SnGe<sub>2</sub> [P-3m1], +1% biaxial strain in the (0001) plane by BEEF-vdW => volume 29 A^3/atom
ordered ZnSi<sub>0.5</sub>Ge<sub>0.5</sub>Se<sub>3</sub> [R3], -1.5% uniaxial strain along [0001] by HSE06+D3(BJ) => volume 20 A^3/atom
Au<sub>3</sub>Sn<sub>2</sub>In [P-6m2] by DFT-HSE06 => volume 23 A^3/atom
LaAgAu2 [I4/mmm] by DFT-HSE06 => volume 23 A^3/atom
Ta<sub>2</sub>ScLaO<sub>8</sub> [C2], -1% biaxial strain parallel to (100) by PET-MAD-S 1.6+D3(BJ) (machine-learned potential) => volume 12 A^3/atom
NbRuCo<sub>2</sub> [P4/mmm] by BEEF-vdW => volume 13 A^3/atom
ordered Sc<sub>0.75</sub>Al<sub>0.25</sub>N [C2/m], +1.5% biaxial strain in the (001) plane by DFT-PBEsol => volume 11 A^3/atom
Al4SiC4 [P63mc], +3% uniaxial strain along [1-100] by DFT-HSE06 => volume 11 A^3/atom; vs expt.: unstrained Al4SiC4 (P63mc): volume 11.20 Å³/atom (298 K, diffraction)